1. Sr3NbTi2O9 (strontium niobium titanium oxide) [P4/mmm, no. 123], substitutional scandium on the strontium site (Sc_Sr) (site 1 of 2), 1 in 6: PBE (remark: doubtful: the average over energy may be far from the value at the Fermi level itself, and can even change the other way) near-Fermi-level density of states (DOS, window half-width ≈ 0.4 eV) 0.286 states/eV per atom
2. ordered Cs0.5K0.5F(110) surface [P4/mmm, no. 123], 11.4 Å film: r2SCAN computed lowest direct bandgap 5.225 eV
3. InGa2Al3P6 (indium gallium aluminum phosphide) [P31m, no. 157]: WC harmonic average of the effective mass of holes over crystal directions 0.308 m_0
4. NbP [I41md], Se substituting for P, 1 in 18: PBEsol lattice parameter a 3.319 angstrom, c-axis lattice parameter 11.37 angstrom, average distance from the dopant site to its 6 nearest neighbors 2.571 angstrom, relative change in volume per atom 0.631 %
5. Ga3PAs2 [Imm2, no. 44], substitutional sulfur on the phosphorus site (S_P), 1 in 5: PBEsol (remark: doubtful) substitution energy 0.5 eV
6. Hf3Sb (hafnium antimonide) [P63/mmc, no. 194], substitutional gallium on the antimony site (Ga_Sb), 1 in 6: PBE lattice parameter a 6.210 angstrom, c-axis lattice parameter 5.113 angstrom, average distance from the dopant site to its 12 nearest neighbors 3.076 angstrom, relative change in volume per atom -1.061 %
7. fcc Pt: PBEsol average volume per atom 15 Å³ per atom; vs expt.: volume 15.08 Å³/atom (diffraction)
8. zinc-blende BeSe [F-43m, no. 216], neutral hydrogen interstitial (H_i), 54-atom cell: HSEsol computed largest eigenvalue gap in the neighborhood of the Fermi level 1.324 eV, computed energy gap between occupied and unoccupied states 0.943 eV, net spin magnetisation per cell 1 μ_B, highest spin moment of any atom 0.244 μ_B; vs expt.: undoped BeSe (adamantine, F-43m): band gap 4.3 eV (300 K)
9. Ni2In-type MnCoGe(11-20) surface, 6.1 Å film: PBE nearest-neighbor distance averaged over all atoms 2.442 angstrom, vertical distance between the film's topmost and bottommost nuclei 4.466 angstrom, minimum atomic pair distance r_min 2.366 angstrom
10. Sb2Se2Te [R3m], sheet, 3 layers: HSE06@PBE (remark: doubtful) E_vac − E_VBM 4.4 eV
11. ordered Hf0.5Ti0.5SeTe [P2/m, no. 10]: LDA (remark: doubtful: it includes the strain energy of another functional's geometry) enthalpy of formation -1.0 eV atom⁻¹
12. Sb2Te3 [R-3m, no. 166], 2D form, 2 layers: PBE+D3(BJ) nearest-neighbor distance averaged over all atoms 3.021 angstrom, thickness excluding van der Waals radii 17.39 angstrom, avg. interlayer spacing 10.02 angstrom
13. HfO2 (hafnium oxide) [P42/nmc, no. 137]: r2SCAN (remark: doubtful: it includes the strain energy of another functional's geometry) enthalpy of formation -3.7 eV atom⁻¹; vs expt.: HfO2 (phase not stated): formation enthalpy -1094 kJ/mol, or -3.78 eV/atom
14. RbLaO2 (rubidium lanthanum oxide) [R-3m, no. 166], (11-20) surface, 3.8 Å film: PBE electron affinity (EA) 1.2 eV
15. LaCoSi [P4/nmm]: PBE near-Fermi-level density of states (DOS, window half-width ≈ 0.4 eV) 0.651 states/eV per atom, electron spin polarization in an energy window around EF 15.08 %, highest spin moment of any atom 0.357 μ_B
16. CoPd2Ni [Pmm2], (110) surface, 4.3 Å film: WC net magnetic moment μ 0.8 μB/atom
17. Ta2O5 (tantalum oxide) [Cmmm, no. 65], (010) surface, 19.5 Å film: WC (remark: doubtful: it includes the strain energy of another functional's geometry) surface energy 0.8 J m-2
18. LiGaS2 [Pna21], (100) surface, 9.8 Å film: LDA electron affinity (EA) 3.9 eV
19. Ta2BP [R-3m, no. 166]: r2SCAN+rVV10 near-Fermi-level density of states (DOS, window half-width ≈ 0.2 eV) 0.354 states/eV per atom, average Fermi velocity 4.755 10⁵ m/s
20. intermetallic RhCuAl2(110) surface [P4/mmm, no. 123], 4.2 Å film: PBE near-Fermi-level density of states (DOS, window half-width ≈ 0.2 eV) 0.583 states/eV per atom
21. Sc2GaN3 (scandium gallium nitride), (10-10) slab, about 8 Å thick ({211} on the underlying cubic axes): PBE E_vac − E_VBM 4.2 eV
22. SnSi2Ge3 [Cm, no. 8]: PET-OMat-S (machine-learned potential) isotropic shear modulus μ (Hill approximation) 40.23 GPa, Hill Young's modulus EH 98.47 GPa, polycrystalline Poisson's ratio ν (Hill average) 0.224, empirically estimated Vickers hardness 6.075 GPa, polycrystalline P-wave velocity 5.032 km/s, S-wave velocity of the polycrystalline material 3.002 km/s
23. ScSbSeTe2 [R3m, no. 160], 2D form, 1 layer: HSE03 (remark: doubtful) electron affinity (EA) 4.0 eV
24. In4NSb3 [P-4m2], Cd substituting for In (next to 2 N), 6.25% Cd: PBEsol lattice parameter a 4.308 angstrom, c-axis lattice parameter 12.31 angstrom, average distance from the dopant site to its 2 nearest neighbors 2.436 angstrom, relative change in volume per atom -0.361 %
25. intermetallic MnCoPtNi [Imma, no. 74]: revPBE computed band gap 0.0 eV
26. CNH6F [R3m, no. 160], 2D form, 1 layer: LDA (remark: doubtful) electron affinity (EA) 3.1 eV
27. YAlO3 (yttrium aluminum oxide) [Imma, no. 74]: PBE enthalpy of formation -3.3 eV atom⁻¹; vs expt.: YAlO3 (perovskite, Pnma): formation enthalpy -1813.4 kJ/mol (298 K)
28. alpha-SnO [P4/nmm], sheet, 2 layers: LDA (VWN) computed band gap 1.1 eV; vs expt.: SnO (P4/nmm): optical gap 4.2 eV (nanostructure, 1 layer, electron energy-loss onset)
29. ordered Sc0.6In0.4N [R-3m, no. 166]: PBEsol enthalpy of formation -1.2 eV atom⁻¹
30. Zr2CO [R-3m], (10-10) surface, 4.7 Å film: LDA vacuum work function 4.1 eV
31. Cu(110) surface [Fm-3m, no. 225], 7.5 Å film: MACE-MPA-0 (machine-learned potential) surface energy 1.5 J m-2; vs expt.: Cu (Fm-3m): mean surface energy 1.73 J/m² (at high temperature, in vacuum or inert gas, zero creep)
32. ordered Ga0.5Al0.5Sb [C2/m, no. 12], neutral aluminum vacancy (V_Al), 32-atom cell: r2SCAN mean radial displacement of the defect's first coordination shell (positive outward) -0.005 angstrom, largest displacement of a host atom 0.346 angstrom